Computed values

Calculations on CrMo$_{3}$Ta$_{2}$C$_{6}$ (space group P3m1) with optB88-vdW yield a density of electronic states g(E) within roughly 0.4 eV on either side of the Fermi level of 0.449 states/eV per atom.
Calculations on a neutral missing Ba atom in TaCaBa$_{2}$O$_{6}$ (space group C2/m) (30-site supercell) with r2SCAN+SOC yield a density of electronic states g(E) within roughly 0.4 eV on either side of the Fermi level of 0.923 states/eV per atom.
With HSE, we obtain for P on the C site in CV$_{2}$ (space group P-3m1) (on 1 of 9 sublattice sites) a density of electronic states g(E) within roughly 0.4 eV on either side of the Fermi level of 0.390 states/eV per atom.
Calculations on Ti on the vanadium site (site 2 of 2) in Mo$_{5}$V$_{3}$ (space group P4/mmm) (doped with 8.33% titanium) with DFT-LDA yield a density of electronic states g(E) within roughly 0.4 eV on either side of the Fermi level of 0.675 states/eV per atom.
Calculations on Ni2Pd4AgBi (space group P4/mmm) with r2SCAN+rVV10 yield a density of electronic states g(E) within roughly 0.4 eV on either side of the Fermi level of 0.735 states/eV per atom, a near-E$_{F}$ spin polarization of -49.12 %, a highest spin moment of any atom of 0.633 μ_B and an energy of mixing ΔE$_{mix}$ (reference states: Pd$_{6}$AgBi and Ni$_{6}$AgBi, both in space group P4/mmm) of 35.25 meV per atom.
Calculations on Hf on the Sc site in Al$_{2}$Ag$_{3}$Sc (space group P6$_{3}$/mmc) (on 1 of 6 sublattice sites) with r²SCAN yield a density of electronic states g(E) within roughly 0.4 eV on either side of the Fermi level of 0.405 states/eV per atom.
Calculations on S substituting for Te in V3Te2 (space group I4/mmm) (1 in 10) with rVV10 yield a density of electronic states g(E) within roughly 0.4 eV on either side of the Fermi level of 0.783 states/eV per atom.
Calculations on Ga$_{3}$AlIr$_{4}$Ba$_{8}$ (space group R3m) with r²SCAN yield a density of electronic states g(E) within roughly 0.4 eV on either side of the Fermi level of 0.898 states/eV per atom and an energy of mixing ΔE$_{mix}$ (reference states: Ba$_{2}$IrAl and Ba$_{2}$IrGa, both in space group R3m) of -0.770 meV per atom.
With rVV10, we obtain for a neutral Cl vacancy (site 2 of 3) in Ru2Cl5I (space group Amm2) (32-atom cell) a density of electronic states g(E) within roughly 0.4 eV on either side of the Fermi level of 0.791 states/eV per atom.
Calculations on kappa-phase Mo$_{4}$Zr$_{9}$O$_{3}$ with r2SCAN+SOC yield a density of electronic states g(E) within roughly 0.4 eV on either side of the Fermi level of 0.642 states/eV per atom.
Calculations on Pb$_{3}$InPd$_{2}$ (space group Fmm2) with DFT-LDA yield a density of electronic states g(E) within roughly 0.4 eV on either side of the Fermi level of 0.401 states/eV per atom and an energy of mixing ΔE$_{mix}$ (reference states: PdIn$_{2}$ and PdPb$_{2}$, both in space group I4/mcm) of 7.365 meV per atom.
With DFT-LDA, we obtain for Zn on the Mo site in gamma-molybdenum monocarbide (on 1 of 18 sublattice sites) a density of electronic states g(E) within roughly 0.4 eV on either side of the Fermi level of 0.298 states/eV per atom.
Calculations on a neutral missing F atom (site 3 of 5) in Pd$_{2}$F$_{5}$ (space group P-1) (28-site supercell) with HISS (remark: doubtful: the result may owe much to the strain of another method's geometry) yield a density of electronic states g(E) within roughly 0.4 eV on either side of the Fermi level of 0.154 states/eV per atom.
With AM05, we obtain for triiron silicide (space group Fm-3m) a density of electronic states g(E) within roughly 0.4 eV on either side of the Fermi level of 0.883 states/eV per atom, a near-E$_{F}$ spin polarization of -0.57 % and a highest spin moment of any atom of 2.539 μ_B. Experimentally, Fe3Si (Fm-3m) has an ordered moment of 1.35 μB (DO3 ordered, for Fe, polarized neutron diffraction).
Calculations on Se on the P site (9-fold site) in Rh$_{6}$YbP$_{4}$ (space group P3) (on 1 of 12 sublattice sites) with GGA-PBEsol yield a density of electronic states g(E) within roughly 0.4 eV on either side of the Fermi level of 1.717 states/eV per atom.
With optB88-vdW, we obtain for Rh$_{2}$Ti$_{2}$Y (space group I4/mmm) a density of electronic states g(E) within roughly 0.4 eV on either side of the Fermi level of 0.908 states/eV per atom.